Calculated properties

PET-MAD-S 1.6 (machine-learned potential) predicts that TaSnS2 (P63/mmc) (remark: without LO-TO splitting) has a highest-frequency Γ mode without LO–TO splitting of 385 cm-1. PET-OMAD-S (machine-learned potential) gives a free-standing 2D crystal of WO2 (tungsten dioxide) an average in-plane Young's modulus Y2D of 242.4 N/m. rigid-ion Morse (force field) predicts that SrZrO3 (P4mm) (at 3 GPa) (remark: doubtful) has a cell volume per atom of 14 Å^3/atom. In the lab, SrZrO3 (Pnma) at ambient pressure shows a volume of 13.79 Å³/atom (diffraction). SevenNet-l3i5 (machine-learned potential) predicts that CeAu4Si2 (Cmmm) (+1.5% biaxial strain in the (100) plane) has an energy relative to the unstrained structure of 2.578 meV/atom and a direction-averaged in-plane stress σip (positive for tension) of 1.422 GPa. PET-MAD-S 1.6 (machine-learned potential) predicts that AlWN2 (P6_3/mmc) has a formation energy from the elements of -0.8 eV/atom. B3LYP gives wolframite nickel tungstate (+3% uniaxial deformation along [100], cell otherwise fixed) (remark: not the ground state) a theoretical band gap of 3.6 eV. When unstrained NiWO4 (wolframite, P2/c) is measured, the band gap is 2.97 eV. GFN1-xTB (tight binding) gives MoTiS3Se (P3m1) (uniaxially strained by -0.5% along [11-20]) (remark: doubtful: it relaxed to a cell whose proportions differ from the given one's by over 8%) a theoretical band gap of 0.3 eV. GGA-PBEsol predicts that AlGaO3 (R32) has a lowest zone-center optical phonon frequency (negative if imaginary) of 189.9 cm-1, an average high-frequency dielectric constant of 3.773, an isotropically averaged refractive index n(λ → ∞) of 1.942 and a Δn (ne − no) of -0.026. SevenNet-l3i5 (machine-learned potential) predicts that Cu2NiSnS4 (copper nickel tin sulfide) (I-4) has a cell volume per atom of 19 Å^3/atom. rev-vdW-DF2 gives Pt3TeSe5 (P3m1) (+0.8% biaxial strain in the (0001) plane) a theoretical band gap of 0.0 eV. GFN1-xTB (tight binding) predicts that rutile (titanium dioxide) (uniaxially strained by -0.8% along [001]) has a theoretical band gap of 1.5 eV. In experiments on unstrained TiO2 (rutile, P42/mnm), the band gap is 3.0 eV. CHGNet 0.3.0 (machine-learned potential) gives SnMn3 (I4/mmm) (ε_biax = +2.4% in the (001) plane) (remark: doubtful: it relaxed to a cell whose proportions differ from the given one's by over 8%) an energy relative to the unstrained structure of 2.008 meV/atom and a direction-averaged in-plane stress σip (positive for tension) of 1.911 GPa. optB88-vdW predicts that Zn5Se4Te (I-4m2) has a cell volume per atom of 25 Å^3/atom. PBE+D3(BJ) predicts that ReMo3S5Se3 (Pm) (ε_biax = +0.75% in the (001) plane) has a unit-cell edge length a of 5.534 Å, a b-axis lattice constant of 3.187 Å, a c of 12.29 Å, a theoretical density of 6.673 g/cc, an average nearest-neighbor distance of 2.432 Å and a shortest bond length from Se to its first coordination sphere of 2.519 Å. DFT-LDA predicts that CoV3 (Pm-3n) (remark: doubtful) has a DOS within ~0.2 eV of EF of 0.774 states/eV per atom. r2SCAN meta-GGA predicts that IrWO4 (P-6m2) (remark: doubtful: it includes the strain energy of another functional's geometry) has a formation energy from the elements of -0.9 eV/atom.